compound; symmetry; system; method; remark; volume [Å^3/atom]; experimental value
SnGeS2; P4/mmm; -; LDA; -; 20.9; -
AlNbAs2Cl2; #10; -; PBE+D3(BJ); -; 20.1; -
β′-MoO3; P21/c; -0.5% biaxial strain in the (001) plane; MACE-MPA-0 (machine-learned potential); doubtful; 14.6; unstrained MoO3 (P21/c): volume = 13.18 Å³/atom (diffraction)
SrHfP2; #166; at 1.5 GPa; LDA; -; 21.0; -